Computed values

HSE06 hybrid DFT predicts that BaPb3V2O8 in Amm2 (remark: doubtful: the cells may differ in a second way, such as a distortion that only some of them made, so their differences needn't come from the stated change) has a calculated energy band gap of 1.9 eV.

r2SCAN meta-GGA predicts that the (100) surface of FrK2CrO4 in I-42m (9.6 Å film) has an EA of 2.7 eV.

r2SCAN meta-GGA gives the (101̄0) surface of YTaN₂ in R3̄m, no. 166 (3.7 Å film) (remark: doubtful) a density of states within about 0.2 eV of the Fermi energy of 0.355 states/eV per atom.

DFT-LDA gives the (100) surface of YGe in Pnma, no. 62 (11.8 Å film) an E_vac − EF of 2.7 eV.

MACE-MPA-0 (machine-learned potential) gives a Fe substitutional on Co in Ir₄CoAl₅ in P4/mmm, no. 123 (1 in 4) a substitution energy of 0.3 eV.

r2SCAN meta-GGA gives ordered Mg₁.₅Zn₀.₅Au in P4/mmm, no. 123 a unit-cell parameter a of 3.317 angstrom and a unit-cell edge length c of 9.517 angstrom.

MS1 predicts that a Nb substitutional on Si in A15 trichromium silicide (1 in 8) has a density of states within about 0.4 eV of the Fermi energy of 0.697 states/eV per atom.

HISS gives BiAs₃Se₆ in P2₁/m, no. 11 an average electron effective mass of 0.18 m0.

r2SCAN meta-GGA predicts that V6GaNi in Pm-3 has a density of states within about 0.4 eV of the Fermi energy of 1.112 states/eV per atom, a spin polarization around the Fermi energy of 17.25 % and a largest on-site spin moment of 0.380 μB.

r2SCAN meta-GGA predicts that La₃Al₃Ga₂SnO₁₄ in P321, no. 150 has a volume of 13 Å³/atom.

r2SCAN meta-GGA gives a Ge substitutional on Ga in Hf₃Ta₂Ga₃ in P6₃/mcm, no. 193 (1 in 12) a density of states within about 0.4 eV of the Fermi energy of 0.444 states/eV per atom.

r2SCAN meta-GGA predicts that the (100) surface of V₃B₂ in P4/mbm, no. 127 (11.4 Å film) has an E_surf of 4.2 J m-2.

r2SCAN meta-GGA gives PtAu₄Ag in Cmc2₁, no. 36 a density of states within about 0.4 eV of the Fermi energy of 0.332 states/eV per atom.

MACE-MPA-0 (machine-learned potential) gives a neutral N vacancy (next to 3 Al, 2 Ga and 1 In) in ordered In₀.₂₅Ga₀.₂₅Al₀.₅N in C2/m, no. 12 (32-atom cell, from the pure elements) a formation energy E_f of 2.4 eV.

DFT (PBEsol) predicts that a Mo substitutional on P in chalcopyrite-type CuPN₂ (6.25% Mo) has a net spin magnetization integrated over the cell of 1 μB.

r2SCAN meta-GGA predicts that a Na substitutional on K (site 4 of 4) in potassium orthostannate in P1̄, no. 2 (1 in 16) has a unit-cell parameter a of 6.486 angstrom, a b-axis length of 6.434 angstrom, a unit-cell edge length c of 9.712 angstrom, an average nearest-neighbor distance at the 5-coordinate dopant site of 2.602 angstrom and a volume change per atom of -1.615 %.

r2SCAN meta-GGA gives the (101) surface of Ti₅PdSb₂ in I4/mcm, no. 140 (11.5 Å film) an E_surf of 1.6 J m-2.

r2SCAN meta-GGA predicts that Zr4SnS8 in R-3m has a unit-cell parameter a of 7.280 angstrom and a unit-cell edge length c of 20.56 angstrom.

r2SCAN meta-GGA predicts that neutral antisite Ge on the Sn sublattice in SnPtGe in F4̄3m, no. 216 (24-atom cell, from the pure elements) has a formation energy E_f of 0.3 eV.

r2SCAN meta-GGA gives Ca substituting for K in K2Na3AuO4 in C2/m (1 in 6) a unit-cell parameter a of 5.822 angstrom, a b-axis length of 10.45 angstrom, a unit-cell edge length c of 5.847 angstrom, an average nearest-neighbor distance at the 4-coordinate dopant site of 2.256 angstrom and a volume change per atom of -0.245 %.

DFT (PBEsol) gives a Mg substitutional on In (site 2 of 4) in In₇P₅As₂ in I4̄m2, no. 119 (1 in 14) (remark: doubtful) a substitution energy of 0.2 eV.

DFT (PBEsol) gives iron monostannide in Cmmm, no. 65 a volume of 17 Å³/atom. Measurements on FeSn (P6/mmm) find a volume of 18.15 Å³/atom (diffraction).

DFT (PBEsol) predicts that Cu substituting for Mg (site 2 of 2) in Mg6CdZnO8 in Cmmm (1 in 12) has a net spin magnetization integrated over the cell of 1 μB and a largest on-site spin moment of 0.582 μB.

PET-OMat-S (machine-learned potential) predicts that In₃GaAl₂P₃Sb₂As in R3, no. 146 has a volume of 27 Å³/atom.

DFT (PBEsol) gives the (11-20) surface of InZnVF6 in P312 (5.3 Å film) an EA of 3.4 eV.

HISS predicts that cobalt distannide in I4/mcm, no. 140 has a density of states within about 0.4 eV of the Fermi energy of 0.298 states/eV per atom.

rev-vdW-DF2 gives a neutral N interstitial in Ca3Cu4 in R-3 (28-atom cell) a density of states within about 0.4 eV of the Fermi energy of 0.458 states/eV per atom.

HISS gives the (101̄0) surface of Cs₂SrMnBr₆ in P3̄m1, no. 164 (13.3 Å film) (remark: doubtful: it includes the strain energy of another functional's geometry) an E_surf of 0.1 J m-2.

r2SCAN meta-GGA gives LaYZn2In2 in P-3m1 a volume of 24 Å³/atom.

MS1 gives La₅NS₄ in I4/mmm, no. 139 (remark: doubtful: it includes the strain energy of another functional's geometry) a formation energy per atom of -2.0 eV per atom.

r²SCAN+rVV10 predicts that the (100) surface of Ba2CoB2O6 in C2/m (4.2 Å film) (remark: not the ground state) has a largest on-site spin moment of 2.594 μB.

DFT (PBEsol) gives neutral interstitial H in ordered KCaP₀.₅As₀.₅ in P4mm, no. 99 (24-atom cell) a calculated largest gap near EF of 1.060 eV and a calculated ε(lowest unoccupied) − ε(highest occupied) of 0.166 eV.